Calculated properties

* fcc Rh: BLYP C33 343 GPa, C44 143 GPa, C66 143 GPa; vs lab value: C44 = 184 GPa (single crystal)
* LiIn in Fd-3m: r2SCAN+D3 C33 53.8 GPa, C44 41.3 GPa, C66 41.3 GPa; vs lab value: C44 = 26.66 GPa (single crystal, 293 K, ultrasonic)
* cubic TiSrO3: DFT (PBE) C33 314 GPa, C44 110 GPa, C66 110 GPa; vs lab value: C44 = 124 GPa (single crystal)
* kalininite (Cr2ZnS4): revTPSS C33 133 GPa, C44 45.7 GPa, C66 45.7 GPa
* hexagonal GaCr2C in P63/mmc: HSE06+D3 C33 258 GPa, C44 112 GPa, C66 99.3 GPa
* spinel Fe2MnO4 in Fd-3m: optB88-vdW C33 202 GPa, C44 66.3 GPa, C66 66.3 GPa
* ZB InP: B3LYP C33 91.8 GPa, C44 46.1 GPa, C66 46.1 GPa; vs lab value: C44 = 46 GPa (cubic ZnS structure)
* hcp Dy in P63/mmc: LAK C33 87.2 GPa, C44 28.9 GPa, C66 28.7 GPa; vs lab value: C33 = 78.6 GPa (single crystal), C44 = 24.3 GPa (single crystal), C66 = 26.4 GPa (hexagonal, single crystal, 4.2 K)
* rutile SnO2: rev-vdW-DF2 C33 387 GPa, C44 87.9 GPa, C66 188 GPa; vs lab value: C33 = 449.6 GPa (single crystal), C44 = 103.1 GPa (cassiterite (rutile structure), 298 K), C66 = 207.4 GPa (cassiterite (rutile structure), 298 K)
* half-Heusler CoZrSb: revPBE+D3 C33 304 GPa, C44 76.9 GPa, C66 76.9 GPa
* D024 Ni3Ti: MS2 C33 413 GPa, C44 97.8 GPa, C66 117 GPa
* rock-salt LaTe in Fm-3m: RPBE C33 124 GPa, C44 8.4 GPa, C66 8.4 GPa
* B2 RuAl in Pm-3m: BLYP C33 286 GPa, C44 98.0 GPa, C66 98.0 GPa
* orthorhombic Cu3YBa2O7 in Pmmm: r2SCAN meta-GGA C33 163 GPa, C44 58.0 GPa, C66 97.1 GPa
* cubic Cr3Si in Pm-3n: DFT-LDA C33 542 GPa, C44 158 GPa, C66 158 GPa; vs lab value: C44 = 129 GPa
* monoclinic CrLiGe2O6 in P21/c: MS2 C33 172 GPa, C44 59.8 GPa, C66 69.0 GPa